r²SCAN predicts that Y₃NbRu₄ (space group P4/mmm) has a volume of 18.5 Å³ per atom.
PET-MAD-S 1.6+D3(BJ) (machine-learned potential) gives chalcopyrite silver aluminum selenide (space group I4̄2d) a volume of 24.1 Å³ per atom. Experimentally, AgAlSe2 (I-42d) has a volume of 23.83 Å³/atom (diffraction).
HSE03 predicts that Rh₂Ni₂Mg₃In (space group Fmmm) (-3% biaxial strain parallel to (100)) has a volume of 14.2 Å³ per atom.
PBEsol predicts that Hf₃Si₂ (space group P4/mbm) (-0.5% biaxial strain parallel to (001)) has a volume of 17.5 Å³ per atom.
r2SCANh gives K2HgSnSe4 (space group I-42m) (+3% biaxial strain in the (001) plane) a volume of 30.5 Å³ per atom. In experiments on unstrained K2HgSnSe4 (I-42m), the volume is 28.27 Å³/atom (diffraction).
MACE-MPA-0 (machine-learned potential) gives antifluorite lithium oxide a volume of 8.4 Å³ per atom. When it is measured, the volume is 8.23 Å³/atom (diffraction).
r²SCAN predicts that RbAgTe (space group P6̄m2) has a volume of 34.8 Å³ per atom.
PBEsol predicts that Mo₄C₃ (space group Cmmm) has a volume of 11.0 Å³ per atom.
HSE06 predicts that RuPtNiAl₃ (space group P4mm) has a volume of 13.1 Å³ per atom.
PET-OMAD-S (machine-learned potential) gives Pt2CuAl3 (space group P4/mmm) a volume of 13.9 Å³ per atom.
LDA predicts that cubic BAs (space group F-43m) has a volume of 13.3 Å³ per atom. In experiments on it, the volume is 13.63 Å³/atom (diffraction).
LDA predicts that MnFe2Si (space group Fm-3m) has a volume of 10.3 Å³ per atom. In experiments on it, the volume is 10.92 Å³/atom (diffraction).
PBEsol gives LaAu2Si2 (space group I4/mmm) a volume of 19.6 Å³ per atom. As measured, it has a volume of 19.15 Å³/atom (diffraction).
PBEsol predicts that Mn2PtNi9 (space group P-3m1) has a volume of 11.1 Å³ per atom.
PET-OMAD-S+D3(BJ) (machine-learned potential) gives In₅NP₄ (space group R3m) a volume of 22.7 Å³ per atom.
HSE12 gives MgHg₂ZnTe₄ (space group Pmm2) a volume of 33.1 Å³ per atom.
PET-OMAD-S (machine-learned potential) gives LiO (space group P-6m2) a volume of 8.2 Å³ per atom. Experimentally, LiO (P63/mmc) has a volume of 8.37 Å³/atom (diffraction).
GAM gives alpha-gallium nitride (+3% biaxial strain parallel to (101̄0)) a volume of 12.7 Å³ per atom. Experimentally, unstrained GaN (P63mc) has a volume of 11.52 Å³/atom (diffraction).
PBEsol gives CsLuS₂ (space group R3̄m) a volume of 26.7 Å³ per atom.
r²SCAN gives RbLiZnSe2 (space group I-4m2) a volume of 24.4 Å³ per atom.
PBEsol predicts that CdZnSi2As4 (space group I-4) (-1% biaxial strain in the (100) plane) has a volume of 22.2 Å³ per atom.
PBEsol predicts that MgZnSSe (space group R3m) has a volume of 22.5 Å³ per atom.
TM predicts that NbVN (space group P31m) has a volume of 11.9 Å³ per atom.
r2SCAN-L gives Hf₂PdIn (space group P4/mmm) a volume of 19.7 Å³ per atom.